r2SCAN meta-GGA predicts that EuGa₂As₂O₇ (space group R32) has a 298 K rms displacement ⟨u_c²⟩^(1/2) of europium atoms of 0.101 angstrom, a r.m.s. amplitude of thermal vibration of Eu transverse to the c-axis at T = 298 K of 0.102 angstrom, a 298 K rms displacement ⟨u_c²⟩^(1/2) of gallium atoms of 0.107 angstrom, a r.m.s. amplitude of thermal vibration of Ga transverse to the c-axis at T = 298 K of 0.091 angstrom, a 298 K rms displacement ⟨u_c²⟩^(1/2) of arsenic atoms of 0.105 angstrom and a r.m.s. amplitude of thermal vibration of As transverse to the c-axis at T = 298 K of 0.096 angstrom.
r2SCAN meta-GGA gives the 193Ir Mössbauer spectrum of CoIrTe₆ (space group R3̄) a Mössbauer quadrupole splitting of iridium of -0.28 mm/s, a principal EFG component Vzz at the Ir site of -1.84 ×10²¹ V/m² and a ηQ(Ir) of 0.00.
r2SCAN meta-GGA predicts that the 193Ir Mössbauer spectrum of Ni2IrZn (space group Pmm2) has a Mössbauer quadrupole splitting of iridium of -0.15 mm/s, a principal EFG component Vzz at the Ir site of -0.98 ×10²¹ V/m² and a ηQ(Ir) of 0.18.
r2SCAN meta-GGA predicts that LaMgPtAl (space group Cmc2₁) has a ηQ(La) of 0.09.
r2SCAN meta-GGA predicts that Co₀.₇₅B₀.₁₉C₀.₀₆ metallic glass (remark: a learned potential made the glass) has a modulus of elasticity in tension of 163.586 GPa.
r2SCAN meta-GGA gives HfZrAuC (space group R3m) a Zr quadrupolar coupling magnitude of 1.01 MHz, a highest Zr NQR frequency of 0.303 MHz, a principal EFG component Vzz at the Au site of -33.1 ×10²¹ V/m², a ηQ(Au) of 0.00, an Au quadrupolar coupling magnitude of 438 MHz and a highest Au NQR frequency of 219 MHz.
G0W0 from r2SCAN predicts that KCu₃S₂ (space group C2/m) (on the r2SCAN structure) has a computed energy band gap of 1.5 eV. In experiments on it, the band gap is 1.46 eV (powder, UV-vis absorption).
r2SCAN meta-GGA predicts that KBe2B3O7 (space group C2/c) (at 600 K) has a lattice heat conductivity of 2.8 W/m·K, a κL (isotopically pure) of 2.9 W/m·K, a κph with boundary scattering for 100 nm grains of 2.6 W/m·K, a lattice thermal diffusivity of 0.90 mm²/s and a heat-capacity-weighted anharmonic linewidth (% of frequency) of 3.3.
r2SCAN meta-GGA gives Bi₂RuO₅ (space group P2₁/c) a Ru spin moment magnitude (with SOC) of 1.03 μB.
GW (G0W0 from r2SCAN) gives ThNI (space group P4/nmm) a computed min. direct gap of 4.14 eV, a computed band gap with SOC of 3.76 eV and a computed lowest direct energy gap with spin–orbit effects of 3.91 eV.
HSE06 hybrid DFT gives Ge on Ga's site next to a vacancy of O in β-Ga2O3 (space group C2/m) an ε(-/+) − Ev of 4.18 eV and an Ec − ε(-/+) of 0.02 eV.
r2SCAN+SOC predicts that Y₂Co₂Ga₃ (space group C2/m) has a MAE per unit volume of 0.11 MJ/m³ and an anisotropy energy E_ani of 0.042 meV per magnetic atom.
r2SCAN with HSE06 band edges gives Mg on La's site in Ba4La3F17 (space group P1) (site 1a at 0.34 0.21 0.91) an ε(0/+) − Ev of 0.43 eV.
r2SCAN+rVV10 with HSE06 band edges predicts that PbSe(100) on top of LiO(101̄2) (remark: this method missed its lab check) has a conduction band lineup (film measured from the substrate) of -2.05 eV.
r2SCAN+SOC gives Sc4CoRh2Au (space group R-3m) a rhodium orbital moment m_orb for S ∥ c of 0.016 μB and an orbital magnetic moment of rhodium with spins along the a axis of 0.016 μB.
r2SCAN meta-GGA predicts that Y₂AuO₄ (space group I4/mmm) has a principal EFG component Vzz at the Au site of 41.8 ×10²¹ V/m², a ηQ(Au) of 0.00, an Au quadrupolar coupling magnitude of 552 MHz and a highest Au NQR frequency of 276 MHz.
r2SCAN+rVV10 gives Cu₃VSe₄(100) covered by NdSF(001) an interface separation energy of 0.69 J m⁻² and an interfacial dipole shift of -0.20 eV.
r2SCAN meta-GGA gives CrRhPt₂ (space group P4/mmm) a minimum unscreened ħω_p over polarizations of 6.52 eV and a lowest bulk plasmon energy of 22.20 eV.
r2SCAN+SOC gives Fe₄CoRh (space group C2/m) a MAE per unit volume of 0.033 MJ/m³ and an anisotropy energy E_ani of 0.0031 meV per magnetic atom.
r2SCAN+rVV10 gives Ni₂FeSe₆ (space group C2/m) an intraband plasma frequency of 2.46 eV, an RMS Fermi velocity of 4.02 ×10⁵ m/s, a bulk resistivity × electron mean free path of 35.6 ×10⁻¹⁶ Ω m², a smallest intraband plasma frequency of 1.78 eV, a Drude plasma energy (maximum over directions) of 2.80 eV and a figure of merit ρλ along the optimal transport axis of 27.1 ×10⁻¹⁶ Ω m².
r2SCAN with HSE06 band edges gives Nb on Zr's site in Hf3ZrO8 (space group P-1) (in the growth that favours it most) an energy of defect formation with the Fermi level at the gap centre of -0.66 eV.
r2SCAN+SOC gives ordered Na₀.₅Li₂.₅Sn₂ (space group R3m) (remark: The undoped crystal's own electrons and holes change the coefficient by 10 μV/K or more up to 10²¹ per cm³ at 300 K, up to 10²¹ at 600 K and up to 10²¹ at 900 K, and the second set's often at heavier doping and lower temperature too. Those values, of which some even have their sign reversed, hang on the overlap, and on giving electrons and holes the same relaxation time. r2SCAN can close a real gap. HSE06 gives these bands no gap) an intrinsic Seebeck coefficient along the c axis at 900 K of 1 μV/K.
r2SCAN meta-GGA predicts that Ca₃AuGa₃ (space group C2/m) has a principal EFG component Vzz at the Au site of 19.4 ×10²¹ V/m², a ηQ(Au) of 0.05, an Au quadrupolar coupling magnitude of 256 MHz and a highest Au NQR frequency of 128 MHz.
r2SCAN+rVV10 with HSE06 band edges predicts that a gallium interstitial in chalcopyrite silver selenogallate (remark: further charges may be stable) has an ε(+/3+) − Ev of 0.36 eV and an Ec − ε(+/3+) of 1.08 eV.
r2SCAN with HSE06 band edges predicts that an aluminum-on-niobium antisite in barium aluminum niobate (space group Fm3̄m) has a number of unpaired spins in charge state +1 of 1.
r2SCAN+rVV10 predicts that Zn4MnTe4Se (space group I-4) has a 298 K rms displacement ⟨u_c²⟩^(1/2) of selenium atoms of 0.103 angstrom and a r.m.s. amplitude of thermal vibration of Se transverse to the c-axis at T = 298 K of 0.103 angstrom.
r2SCAN+SOC gives hole carriers in Sr₂SnS₃F₂ (space group Pnma) a Seebeck coefficient at room temperature and a carrier concentration of 1e+18 cm⁻³ of 610 μV/K, a Seebeck coefficient at room temperature and a carrier concentration of 1e+19 cm⁻³ of 413 μV/K, a Seebeck coefficient at room temperature and a carrier concentration of 1e+20 cm⁻³ of 228 μV/K and a Seebeck coefficient at room temperature and a carrier concentration of 1e+21 cm⁻³ of 94 μV/K.
r2SCAN shifted to the HSE06 gap predicts that SrCa₂IrO₅ (space group Immm) has a RI (long-wavelength limit) of 3.43 and a n(589 nm) of 1.42.
HSE06+SOC gives electrons in ZnO (space group P63mc) a Seebeck coefficient at 600 K and a carrier concentration of 1e+18 cm⁻³ of -405 μV/K, a Seebeck coefficient at 600 K and a carrier concentration of 1e+19 cm⁻³ of -214 μV/K and a Seebeck coefficient at 600 K and a carrier concentration of 1e+20 cm⁻³ of -71 μV/K.
r2SCAN+U shifted to the HSE06 gap predicts that V₂P₃O₁₀ (space group P2₁/m) has a direct contribution to the absorption coefficient at 589 nm of 22 per μm.
HSE06+SOC gives holes in SrC2-II (space group C2/c) a highest power factor normalised by the relaxation time at room temperature of 23 ×10¹⁰ W/(m K² s), a highest power factor normalised by the relaxation time at 600 K of 32 ×10¹⁰ W/(m K² s) and a highest power factor normalised by the relaxation time at 900 K of 32 ×10¹⁰ W/(m K² s).
r2SCAN meta-GGA gives MnFe2Al3 (space group Pmmm) (remark: metallic, and in good metals electrons carry most of the heat) a bulk/shear modulus ratio of 1.70, a longitudinal acoustic velocity of 6.57 km/s, a shear wave velocity of 3.77 km/s, an average elastic wave velocity vm of 4.19 km/s, a Debye temperature TD of 529 K and a minimum lattice thermal conductivity of 1.4 W/m·K.